{"formula": "ZrSc₂Al₉", "sg": "P3̄m1", "xc": "DFT-r2SCAN", "heat of formation [eV atom⁻¹]": -0.5}
{"formula": "FeGa", "sg": "Pm3̄m", "xc": "HISS", "remark": "doubtful: the run may have ended in a false, metastable or unconverged electronic or spin state", "density of states within about 0.2 eV of the Fermi energy [states/eV per atom]": 0.398, "spin polarization near the Fermi level [%]": -52.01, "elastic tensor component C11 [GPa]": -420.7, "elastic tensor component C12 [GPa]": 119.2, "elastic tensor component C44 [GPa]": -339.7, "largest single-site spin moment (m_max) [μ_B]": 2.645}
{"formula": "Cs (caesium)", "sg": "R3̄m", "xc": "DFT-PBEsol", "cell volume per atom [Å³ per atom]": 109, "experiment": "Cs (Im-3m): volume 110.45 Å³/atom (5 K, diffraction)"}
{"formula": "Ga₅Al₃N₇P", "sg": "P3m1", "xc": "DFT-r2SCAN", "heat of formation [eV atom⁻¹]": -0.8}
{"formula": "Ca₂Ga₂Se₅", "sg": "P3̄m1", "case": "on the lattice of Ca2Al2Se5", "xc": "rev-vdW-DF2", "calculated VBM–CBM gap [eV]": 0.0}
{"formula": "Ba₂LaSbO₆", "sg": "C2/m", "xc": "DFT-PBEsol", "cell volume per atom [Å³ per atom]": 16}
{"formula": "CaAgP", "sg": "P6₃/mmc", "xc": "SCAN+rVV10", "calculated min. direct gap [eV]": 0.542}
{"formula": "Na₄OBrI", "sg": "I4mm", "xc": "DFT-PBEsol", "remark": "doubtful", "mh* (harmonic average over directions) [mₑ]": 2.001}